First-principles data

MnFePt₆ [Fm3̄m], on the lattice of MnFeNi6 by PBEsol → near-Fermi-level density of states (DOS, window half-width ≈ 0.2 eV) 0.982 states/eV per atom, spin polarisation near the Fermi level -6.25 %, maximum site-projected spin moment 3.139 μB
Rh₂Cu₃Al₃ [P6̄m2] by PBEsol → near-Fermi-level density of states (DOS, window half-width ≈ 0.2 eV) 0.428 states/eV per atom
Ga₃SbS₄ [I4/mmm], -4.5% biaxial strain in the (001) plane, other dimensions held by PBEsol (remark: doubtful) → near-Fermi-level density of states (DOS, window half-width ≈ 0.2 eV) 0.424 states/eV per atom
NiPt [P3̄m1] by LAK → near-Fermi-level density of states (DOS, window half-width ≈ 0.2 eV) 0.782 states/eV per atom, ⟨vF⟩ 4.035 10⁵ m/s, spin polarisation near the Fermi level -53.23 %, maximum site-projected spin moment 1.175 μB [observed: Ni0.5Pt0.5 (alloy, Fm-3m): ordered moment = 0.28 μB (for Ni, magnetic diffuse neutron scattering)]
Re₂S₃Te [P3m1] by PBE → near-Fermi-level density of states (DOS, window half-width ≈ 0.2 eV) 0.753 states/eV per atom, spin polarisation near the Fermi level 11.10 %, maximum site-projected spin moment 0.416 μB
gamma-Nb4N3 [I4/mmm], -2.4% biaxial strain in the (001) plane by PBEsol → near-Fermi-level density of states (DOS, window half-width ≈ 0.2 eV) 0.371 states/eV per atom
PdNiSn₂ [P2₁/m] by r2SCAN → near-Fermi-level density of states (DOS, window half-width ≈ 0.2 eV) 0.288 states/eV per atom
MoVS2Se2 [P-6m2], +0.75% biaxial strain in the (0001) plane by PBE+D3(BJ) → near-Fermi-level density of states (DOS, window half-width ≈ 0.2 eV) 0.412 states/eV per atom, spin polarisation near the Fermi level -49.84 %, maximum site-projected spin moment 0.647 μB, total energy per atom referenced to zero strain 1.254 meV per atom, average of the two in-plane principal stresses (tension taken as positive) 1.656 GPa